PW91 gives AlGaInScS<sub>6</sub> (space group R3) (remark: doubtful: it includes the strain energy of another functional's geometry) a ΔH<sub>f</sub> of -1.06 eV/atom.
DFT-PBE gives Al<sub>3</sub>N<sub>2</sub>As (space group Cm) an electronic density of states near the Fermi level (within about 0.4 eV) of 0.142 states/eV per atom.
DFT (LDA) predicts that orthorhombic MgSiN2 (space group Pna21) has a ρ<sub>calc</sub> of 3.197 g/cm^3, an average nearest-neighbour interatomic distance of 1.816 Å, a lattice parameter a of 5.246 Å, a unit cell dimension b of 6.421 Å, a lattice constant c of 4.960 Å and a mean interatomic distance between silicon and its 4 nearest neighbouring atoms of 1.744 Å. Experiment gives it a density of 3140 kg/m³, or 3.14 g/cm³ (ceramic, 300 K) and a = 5.271, b = 6.469, c = 4.984 Å (10 K, time-of-flight neutron powder diffraction, on the paper's own axes).
DFT-PBE predicts that a substitutional Sb impurity at the Se site in Bi<sub>2</sub>O<sub>2</sub>Se (bismuth oxyselenide) (space group I4/mmm) (1 out of 5) has a theoretical HOMO-LUMO gap of 0.000 eV.
HSE06@PBE gives Zn<sub>2</sub>CdMgO<sub>4</sub> (space group P3m1) a theoretical bandgap of 2.03 eV.
hybrid DFT (HSE06) predicts that GaInCu<sub>2</sub>O<sub>4</sub> (space group Pmma) has a theoretical largest energy gap near the Fermi level of 1.802 eV and a theoretical HOMO-LUMO gap of 1.802 eV.
DFT-PBEsol predicts that a neutral Ga-on-In antisite defect in InGaZnO<sub>4</sub> (indium gallium zinc oxide) (space group R3m) (28 atoms per supercell, pure elements as reference) has an energy of formation of -0.27 eV.
PET-MAD-S 1.6 (machine-learned potential) gives Al<sub>2</sub>Hf<sub>5</sub>C<sub>3</sub> (space group R-3m) a bulk modulus B<sub>0</sub> of 142 GPa.
DFT (LDA) gives ZrCl<sub>4</sub> (zirconium chloride) (space group P2/c) a conduction-band effective mass of 1.65 m0.
DFT (r2SCAN) gives neutral H at an interstitial site in YAlO<sub>3</sub> (yttrium monoaluminate) (space group R32) (40 atoms per supercell, pure elements as reference) (remark: doubtful: it includes the strain energy of another functional's geometry) an energy of formation of 2.31 eV.
HSEsol gives TiGe2O6 (space group C2) a theoretical E<sub>g</sub> (direct) of 6.024 eV.
hybrid DFT (HSE06) predicts that the GaCuSSe(010) surface (space group Cc) (7.7 Å thin film) has a theoretical E<sub>g</sub> (direct) of 2.420 eV. Experimentally, bulk GaCuSSe (I-42d) has an optical gap of 1.92 eV (temperature not clearly stated, probably 77 K, absorption).
DFT (r2SCAN) predicts that ordered Ba<sub>0.8</sub>Sr<sub>0.2</sub> (space group I4/m) has an electronic density of states near the Fermi level (within about 0.2 eV) of 1.144 states/eV per atom.
DFT-PBEsol gives AgCuS (copper silver sulfide) (space group Cmcm) a volume of 17.6 Å^3/atom. In experiments on it, the volume is 18.00 Å³/atom (diffraction).
optB86b-vdW predicts that Al (space group Fm-3m) (remark: doubtful: the k-mesh, or the interpolation on it, may be too coarse) has an electronic density of states near the Fermi level (within about 0.4 eV) of 0.417 states/eV per atom.
DFT-PBE gives a neutral N vacancy (site 1 of 2) in β-Si3N4 (space group P63/m) (28-atom cell, Si-rich) (remark: doubtful: it includes the strain energy of another functional's geometry) an energy of formation of 3.64 eV.
PET-MAD-S 1.6 (machine-learned potential) gives InGaAlP3 (space group P3m1) a ΔH<sub>f</sub> of -0.51 eV/atom.
DFT (r2SCAN) gives SiGe2 (space group C2221) a theoretical bandgap of 1.07 eV.
DFT-PBE gives neutral interstitial Cl in ordered CsCl<sub>0.5</sub>Br<sub>0.5</sub> (space group P4/mmm) (biaxially strained by +1.2% in the (001) plane, cell of 32 atoms) a net magnetic moment of the simulation cell (spin only) of 1 Bohr magnetons and a largest single-site spin moment (m<sub>max</sub>) of 0.375 Bohr magnetons.
DFT (r2SCAN) gives Nb2Cd3SbP3 (space group R3m) (remark: doubtful: the cell and its end members may not have kept one structure) a mixing enthalpy with respect to P-43m Nb<sub>2</sub>Cd<sub>3</sub>P<sub>4</sub> and P-43m Nb<sub>2</sub>Cd<sub>3</sub>Sb<sub>4</sub> of -15.12 meV per atom.
DFT (LDA) predicts that ordered Sn<sub>0.25</sub>Si<sub>0.75</sub>C (space group P-43m) has a harmonic mean of the directional hole effective masses of 0.597 m0, a modulus of rigidity (Hill average) of 152.2 GPa, a modulus of elasticity (Hill average) of 365.3 GPa, a highest Gamma-point phonon wavenumber of the calculated cell of 796.4 cm^-1, a mixing enthalpy with respect to F-43m SiC and F-43m SnC of 86.26 meV per atom and a VRH Poisson's ratio of 0.200.
GFN1-xTB (tight binding) gives Ga<sub>2</sub>InAlP<sub>3</sub>As (space group Pm) a θ<sub>D</sub> from elastic constants of 327.8 K.
DFT-PBEsol predicts that a neutral missing Mg atom in ZnMgGeO<sub>4</sub> (space group Imma) (28-atom supercell) has a net magnetic moment of the simulation cell (spin only) of 2.001 Bohr magnetons and a largest single-site spin moment (m<sub>max</sub>) of 0.318 Bohr magnetons.
DFT (r2SCAN) predicts that neutral Li at an interstitial site in Cu<sub>2</sub>O (dicopper oxide) (space group Pn-3m) (O-rich case, periodic cell with 24 atoms) (remark: doubtful) has an energy of formation of 0.39 eV.